Calculated properties

Calculations on Fe₅Pd (space group Cmmm, orthorhombic) with phonons alone in PBEsol, with the spins held in order, at 300 K yield an electronic mean free path ℓ (300 K, phonon scattering only) of 38.9 nm and an intrinsic (phonon-limited) resistivity ρ at 300 K of 4.39 uOhm cm.
With DD-r2SCANH with spin-orbit coupling, we obtain for Mg₂Ge₃O₈ (space group P6₃mc, hexagonal) a calculated energy band gap of 6.40 eV.
Calculations on Ti₈Tl₄CN₃ (space group P-3m1, trigonal) with r2SCAN meta-GGA yield a density ρ of 8.77 g/cm3, a formation energy ΔEcp relative to the most competing phases of 9 meV/atom, a crystal binding energy relative to isolated atoms of 5.22 eV/atom and a DOS(EF) of 0.51 per eV per atom.
Calculations on Al₂Si₂O₇ (space group C2/c, monoclinic) with a learned potential, quasi-harmonic to first order, on a structure that the potential relaxed and DFT didn't yield an orientationally averaged coefficient of linear thermal expansion α at 300 K from a machine-learned interatomic potential of 2.0 10⁻⁶/K, an average linear CTE (300–1000 K, MLIP) of 3.5 10⁻⁶/K, a Grüneisen γ (300 K, ML potential) of 0.35 and a thermal pressure coefficient at 300 K from a machine-learning potential of 0.82 MPa/K.
With r2SCAN meta-GGA, we obtain for the (100) face of TmMn₆Al₆ (space group Imm2, orthorhombic) a surface energy σ of 1.58 J m⁻².
Experimentally, CaTiO3 (orthorhombic, Pnma) has a band gap of 3.6 eV. With HSE06 hybrid DFT, we obtain for tetragonal CaTiO₃ perovskite a calculated energy band gap of 3.85 eV.
With Meep, on r2SCAN with the gap of HSE06, we obtain for Ho₆RuO₁₂ (space group R-3, rhombohedral) a WGP ER (λ = 193 nm) of 17.4 dB and a WGP transmittance at 193 nm of 41 %.
Calculations on ordered Ga₀.₂Al₀.₈Sb (space group R3m, rhombohedral) with r2SCAN+rVV10 with the gap of HSE06, with independent particles yield a film k at 193 nm of 2.57 and an optical constant n of the film at a wavelength of 193 nm of 0.95.
Calculations on the (211) face of Ba₄O₃ (space group Pm-3m, cubic) with r2SCAN+rVV10 yield a surface energy σ of 0.60 J m⁻².
Experimentally, TaC (Fm-3m) has an electron–phonon coupling constant of 0.65 (rock salt, powder, by McMillan's formula, specific heat and Tc with McMillan formula). Calculations on B1 TaC with linear response in r2SCAN yield a dimensionless e-ph coupling constant of 0.96.
With r2SCAN meta-GGA, we obtain for K₂CuTaSe₄ (space group Fddd, orthorhombic) a calculated energy band gap of 2.24 eV.
With r2SCAN+rVV10, we obtain for BaSrCaP₂ (space group Cmc2₁, orthorhombic) a κ_lat along the a axis at 300 K from the phonon Boltzmann equation in r2SCAN of 2.29 W/mK, a r2SCAN lattice thermal conductivity κL in the b direction at 300 K from the phonon Boltzmann equation of 1.68 W/mK, a lattice thermal conductivity κL in the c direction at 300 K from the phonon BTE with the r2SCAN functional of 2.02 W/mK, a Λ at κ_cum/κL = 0.5 (r2SCAN phonon BTE, 300 K) of 38.5 nm, a mean κ_lat at 300 K with no phonon–isotope scattering (r2SCAN phonon BTE) of 2.00 W/mK and a fractional four-phonon contribution to the inverse lifetime of heat-carrying phonons at 300 K from Boltzmann transport theory at the r2SCAN level of 5.5 %.
Calculations on ordered Ge₀.₇₅Si₀.₂₅ (space group P-4m2, tetragonal) with r2SCAN meta-GGA yield a phonon thermal conductivity κph in the direction where it is highest, from the Boltzmann equation with r2SCAN at 300 K of 58.14 W/mK.
With r2SCAN meta-GGA, we obtain for Bi2FeS4 (space group Pnma) a compression modulus of 37 GPa.
With r2SCAN meta-GGA, we obtain for the (010) face of HgZn₂Se₃ (space group Cc, monoclinic) an ionization potential (IP) of 5.81 eV.
Calculations on Pt₈Ga (space group I4/mmm, tetragonal) with r2SCAN meta-GGA yield a net spin moment of 0.00 Bohr magnetons per atom.
Calculations on the (210) face of rock salt SnSb with r2SCAN meta-GGA yield a surface energy σ of 0.45 J m⁻².
Calculations on TaTe₅ (space group Cmcm, orthorhombic) with vdW-DF3-opt2 yield a formation energy of -0.14 eV/atom.
With r2SCAN+U, we obtain for Sr₂Cu(AsO₄)₂ (space group C2/m, monoclinic) a net spin moment of 0.00 Bohr magnetons per atom.
With HSE06+D3, we obtain for Ga₂ZrF₆ (space group P-3m1, trigonal) a calculated energy band gap of 2.88 eV.
With r2SCAN meta-GGA, we obtain for the (101) face of CaB₂C₂ (space group I4/mcm, tetragonal) a surface energy σ of 1.49 J m⁻².
With Boltzmann equation in r2SCAN, we obtain for Ga₄SnO₈ (space group C2/m, monoclinic) an off-diagonal fraction κOD/κL at 300 K (BTE, r2SCAN) of 2.47 %, a ratio of maximum to minimum directional lattice thermal conductivity at 300 K from the Boltzmann transport equation with the r2SCAN functional of 2.34, a lowest directional κL at 300 K (r2SCAN, phonon BTE) of 8.68 W/mK, an average relative linewidth ⟨Γ/ω⟩ at 300 K from the r2SCAN phonon Boltzmann equation of 1.34 % and an average lattice thermal conductivity at 300 K from the Boltzmann transport equation with r2SCAN of 13.79 W/mK.
Calculations on the (210) face of Mg₃SnO (space group Pm-3m, cubic) with r2SCAN meta-GGA yield a surface energy σ of 0.80 J m⁻².
Calculations on Cd(NH₂)I (space group Pmma, orthorhombic) with r2SCAN+D4 yield a formation energy of -0.45 eV/atom.
With the Wannier-Mott model (on r2SCAN's masses and permittivity), we obtain for InGaN2 (space group I-42d) (remark: by the Wannier-Mott model) a calculated binding energy of the exciton associated with the optical gap of 0.02 eV.
Calculations on Ag₂CdSiSe₂S₂ (space group C2, monoclinic) with vdW-DF-cx yield an average volume per atom of 23.3 Å^3/atom.
With r2SCAN meta-GGA, we obtain for PrY3Zn2 (space group P4/mmm) a density ρ of 5.57 g/cm3, a formation energy ΔEcp relative to the most competing phases of 14 meV/atom and a DOS(EF) of 0.83 per eV per atom.
With HSE06 hybrid DFT, we obtain for Ga₃AsTe₂Se (space group Cm, monoclinic) a calculated energy band gap of 1.29 eV.
Calculations on AgCuZnSnTe₄ (space group I-4, tetragonal) with r2SCAN+rVV10 yield a Young's modulus of 52 GPa.
When Cu2ZnSiTe4 (stannite, I-42m) is measured, the density is 5.77 g/cm³ (300 K, X-ray). When Cu2ZnSiTe4 (tetragonal, I-42m) is measured, the band gap is 1.47 eV. Calculations on Cu₂ZnSiTe₄ (space group I-4, tetragonal) with HSE06+D3 yield a calculated Eg (direct) of 1.71 eV, a density ρ of 5.94 g/cm3 and a formation energy ΔEcp relative to the most competing phases of -10 meV/atom.
In experiments on Ag2ZnSnS4 (pirquitasite, I-4), the density is 4.822 g/cm³ (calculated from X-ray cell, X-ray diffraction). Calculations on Ag₂ZnSnS₄ (space group I-42m, tetragonal) with HSEsol yield a calculated Eg (direct) of 1.30 eV, a calculated energy gap including spin-orbit interaction of 1.29 eV, a density ρ of 4.91 g/cm3 and a formation energy ΔEcp relative to the most competing phases of 19 meV/atom.
With r2SCAN+rVV10, we obtain for Pb₃Tb₁₄Se₂₄ (space group C2, monoclinic) a frequency of the lowest Γ-point optical mode of 31 cm-1 and a highest vibrational frequency of 209 cm-1.